First-principles data

At the PET-MAD, on structures that it relaxed and DFT didn't level, EuCo5P3(001) surface in Cmcm, #63 (remark: on (001), next to Co, Eu and P) shows an energy of N2's fragments side by side by a learned potential, which relaxed the structures of 0.15 eV.

At the r2SCAN meta-GGA level, ordered Mg0.2Hg0.8Se0.1S0.9 in P1, #1 shows an electronic permittivity by r2SCAN of 7.35.

At the r2SCAN meta-GGA level, Heusler Ni2FeAl shows a density of 7.17 g/cm³, an energy above competing phases of 48 meV/atom, a cohesive energy of 4.74 eV/atom and a states at Fermi level of 0.96 per eV per atom.

At the r2SCAN meta-GGA level, BaAg2GeS4 in I222, #23 shows a volume of 23.9 Å³/atom. Measurements on BaAg2GeS4 (I-42m) find a volume of 23.36 Å³/atom (diffraction).

At the r2SCAN meta-GGA level, Sc3Zr6C8 in P-31m, #162 shows a bulk modulus of 171 GPa.

At the r2SCAN meta-GGA level, Hf2GeSeS4 in R-3m shows a net magnetic moment of 0.00 μB/atom.

According to r2SCAN+rVV10, CuHg2Te2I in Cmc2_1, #36 has a shear modulus of 11 GPa and a Young's modulus of 30 GPa.

At the r2SCAN+rVV10 level, MnTa3S6 in P6_3/mcm, #193 shows a largest atomic moment of 4.11 μB, a magnetisation of 0.28 T, a size of the spin polarisation at Fermi level of 43 % and a lead of parallel spins over the best other order of 17 meV per magnetic atom.

According to r2SCAN meta-GGA, AcNb3O9 in P212121 has a density of 6.64 g/cm³, an energy above competing phases of -11 meV/atom and a cohesive energy of 6.87 eV/atom.

According to r2SCAN+rVV10, Mg2In12Sn10PTe23 in Imm2, #44 has a density of 6.46 g/cm³, a cohesive energy of 3.09 eV/atom and a states at Fermi level of 0.326 per eV per atom.

At the r2SCAN meta-GGA level, Zr19N20 in I4/m, #87 shows a formation energy of -1.92 eV/atom.

At the an optimally tuned hybrid (PBE-based, with a spin-orbit correction) level, Ba2ZnGaAsO3 in P2_1/c, #14 shows a calculated excess of the least direct gap over the band gap, by the optimally tuned hybrid of 0.00 eV.

At the r2SCAN meta-GGA level, V3Ni9Cu3Ga in P2_1/m, #11 shows a volume of 11.2 Å³/atom.

At the r2SCAN+U level, ZnMnF4 in P2_1/c, #14 shows a net magnetic moment of 0.00 μB/atom.

According to r2SCAN meta-GGA, Y2CoGe4 in Amm2, #38 has a density of 6.53 g/cm³, an energy above competing phases of 12 meV/atom, a cohesive energy of 4.72 eV/atom and a states at Fermi level of 0.44 per eV per atom.

At the DFT (PBEsol) level, MgTiPt2(110) surface in Fm-3m, #225 shows a work function of 4.27 eV.